Computed values

At the PET-OMat-S (machine-learned potential) level, a neutral Al vacancy (site 8 of 8) in Al8P3As5 [#160] (48-atom cell, from the pure elements) shows a defect formation energy of 3.80 eV.
At the PBE level, Pt2GeSi (010) [#26] (11.9 Å film) (remark: doubtful: it includes the strain energy of another functional's geometry) shows a surface energy of 1.66 J/m2.
At the r2SCAN level, In substituting for Ni in ilmenite NiTiO3 [R-3] (1 in 8) (remark: not the ground state) shows a substitution energy of 0.02 eV.
At the PBE+D3(BJ) level, Ca2SnPCl3 [#123] shows a density of states within about 0.4 eV of the Fermi level of 0.106 states/eV per atom.
According to r2SCAN, Al7InGa2As4Sb6 [#6] has a mean distance from In to its 4 nearest neighbours of 2.657 Å and a mean distance from Al to its 4 nearest neighbours of 2.592 Å.
According to revTPSS, the (0001) surface of α-Ga2O3 [R-3c] (9.1 Å film) has an ionization energy of 6.88 eV.
At the PBEsol level, FePdNi2 (100) [#139] (7.3 Å film) shows a surface energy of 2.38 J/m2.
At the r2SCAN level, W incorporated on the Co sublattice in cubic Laves phase ZrCo2 (1 in 16) shows a lattice constant a of 6.901 Å, a mean distance from the doped site to its 6 nearest neighbours of 2.437 Å and a change in volume per atom of 2.756 %.
At the PBEsol level, Sb incorporated on the Mg sublattice in MgZnSe2 [#186] (25% Sb) (remark: doubtful) shows a net spin moment of the cell of 0.469 μB and a largest spin moment on one atom of 0.088 μB.
According to r2SCAN, the neutral Mg self-interstitial in C15 Mg2La [#227] (24-atom cell, La-rich) has a defect formation energy of 2.11 eV.
According to PBEsol, Cd5S4Se [#160] has a computed smallest direct gap of 0.652 eV.
At the PBEsol level, TaMoC2 [P-6m2] shows a density of states within about 0.2 eV of the Fermi level of 0.513 states/eV per atom, a mean Fermi velocity of 3.658 10⁵ m/s, a shear modulus (Hill average) of 190.2 GPa, a Young's modulus (Hill average) of 480.3 GPa, an elastic constant C11 of 559.0 GPa and an elastic constant C12 of 228.2 GPa.
According to PW91, a thin film exposing the (100) face of AlSb (aluminum antimonide) (about 14 Å thick) (remark: doubtful) has a density of states within about 0.2 eV of the Fermi level of 0.406 states/eV per atom.
According to r2SCAN, marcasite-type osmium diphosphide (010) (11.8 Å film) has a surface energy of 2.00 J/m2.
Experiment gives ZrO2 (phase not stated) a density of 6.1 g/cm³ (structural zirconia ceramic). At the r2SCAN level, rutile-type zirconium oxide [#136] shows a lattice constant a of 4.870 Å, a lattice constant c of 3.260 Å, a density of 5.293 g/cm³, a mean distance to the nearest neighbour of 2.106 Å and a shortest distance between two atoms of 2.106 Å.
At the PBEsol level, Cu2Al3 [#12] shows a density of states within about 0.2 eV of the Fermi level of 0.310 states/eV per atom.
At the PBEsol level, Ba3Hf2SnO9 [#164] shows a lattice constant a of 5.868 Å and a lattice constant c of 7.186 Å.
As measured, the (111) surface of Nb (Im-3m) has a work function of 4.08 eV ((111) face). According to PBEsol, body-centered cubic niobium metal (111) (3.8 Å film) has a work function of 3.89 eV.
At the PBE level, a thin film exposing the (110) face of YScN2 (about 10 Å thick ({100} on the underlying cubic axes)) shows a lattice constant a of 4.722 Å, a lattice constant b of 4.736 Å, a mean distance to the nearest neighbour of 2.248 Å and a height between the outermost atoms of 7.204 Å.
According to vdW-DF-cx, the (001) surface of TaNb2C3 [Immm] (9.5 Å film) has a work function of 3.95 eV.
In experiments on TiO2 (anatase, I41/amd), the electron affinity is 4.2 eV. At the HSEsol level, anatase titania (110) (6.7 Å film) shows an electron affinity of 3.89 eV.
Experiment gives bulk LaS (Fm-3m) a band gap of 0 eV (a metal, no gap). According to PBE+SOC, NaCl-type lanthanum monosulfide (001) (11.6 Å film) has a computed band gap of 0.00 eV.
According to r2SCAN, Mo2S3Se [#12] (remark: doubtful: it includes the strain energy of another functional's geometry) has an energy of formation of -0.91 eV/atom.
According to PBEsol, the (10-10) surface of AuCuSn2 [P-3m1] (7.3 Å film) has a work function of 4.25 eV.
According to PBE+D3(BJ), a sheet of HfTaSe2Te2 [Pm] (1 layer) has a mean distance to the nearest neighbour of 2.683 Å, a height between the outermost atoms of 3.478 Å, a lattice constant a of 3.662 Å and a lattice constant b of 6.356 Å.
According to PBEsol, F incorporated on the O sublattice (6-fold site) in BaFe2PbO6 [#123] (16.7% F) has a lattice constant a of 3.847 Å, a lattice constant c of 8.107 Å, a mean distance from the doped site to its 2 nearest neighbours of 2.192 Å and a change in volume per atom of 3.114 %.
According to PBE, RuNiAl3 [#107] (remark: doubtful: it includes the strain energy of another functional's geometry) has an energy of formation of -0.60 eV/atom.
At the r2SCAN level, Sr substituting for Ba in BaMn2As2 [I4/mmm] (1 in 5) (remark: doubtful: it includes the strain energy of another functional's geometry) shows a substitution energy of 0.38 eV.
According to PBE+D3(BJ), a 2D sheet of HfSSe [#156] (1 layer) has an electron affinity of 5.00 eV.
According to PBEsol, the (110) surface of Mo3MnAl2 [P4mm] (8.7 Å film) (remark: doubtful) has a density of states within about 0.2 eV of the Fermi level of 0.719 states/eV per atom.
According to PBEsol, In2AlAsSb2 (010) [#44] (13.2 Å film) has a computed band gap of 0.36 eV.
According to PW91, Pb5S3SeTe (11-20) [#160] (8.6 Å film) has an electron affinity of 3.38 eV.